Computed values

Cr2 Mg9 Sb2 Se7 (I4/mmm, tetragonal) by r2SCAN+rVV10 => volume 20.7 Å³ per atom
LaCd2 (P6/mmm) by DFT-r2SCAN => volume 26.9 Å³ per atom
Na2S2O6 (C2/m) by DFT-PBE => volume 13.8 Å³ per atom
As1 Pu1 S1 (P4/nmm, tetragonal) by DFT-r2SCAN => volume 21.4 Å³ per atom
Bi1 Br1 La4 O4 (Imma, orthorhombic) by DFT-r2SCAN => volume 22.7 Å³ per atom
Li1 Nb1 O6 Sr3 (R-3c, rhombohedral) by DFT-r2SCAN => volume 14.1 Å³ per atom
Pt3 V1 (P63/mmc, hexagonal), spin polarization neglected by DFT-PBE => volume 15.0 Å³ per atom; vs experiment: Pt3 V1 (Pm-3m): volume = 14.49 Å³/atom (diffraction)
In2 Mg1 Rh1 (Cmcm, orthorhombic) by DFT-r2SCAN => volume 20.1 Å³ per atom